| Crystal | Symmetry | Case | Theory | Remark | Result | lab value |
|---|---|---|---|---|---|---|
| orthorhombic Hf2WTaO8 | No. 65 | -3% biaxial strain in the (001) plane, other dimensions held | DFT-LDA | doubtful | energy relative to the unstrained cell 41.37 meV/atom | - |
| tetragonal Na4TaO4 | No. 87 | - | LAK | doubtful | density of states within about 0.2 eV of the Fermi level 0.050 states/eV per atom | - |
| orthorhombic FeCo9 | No. 38 | -3% uniaxial strain along [010] | GGA-PBE | - | volume 10.8 Å³/atom | - |
| tetragonal PbAlS2F | No. 123 | - | PET-MAD-S 1.6 (machine-learned potential) | - | bulk modulus 93 GPa | - |
| FeBiSbTe4 | - | sheet | GGA-PBEsol | - | work function 4.37 eV | - |
| CdZn2S2Se | P3m1 | - | GGA-PBEsol | without LO-TO splitting | highest zone-center phonon frequency 333 cm-1 | - |
| rutile TiO2 | No. 136 | -1.5% biaxial strain in the (001) plane | GGA-PBE | without LO-TO splitting | highest zone-center phonon frequency 806 cm-1 | unstrained TiO2 (P42/mnm): highest zone-centre phonon 828 cm⁻¹ (300 K, polarised Raman) |
| MoAg | Cmmm | -2% biaxial strain in the (100) plane | GGA-PBE | - | volume 16.4 Å³/atom | - |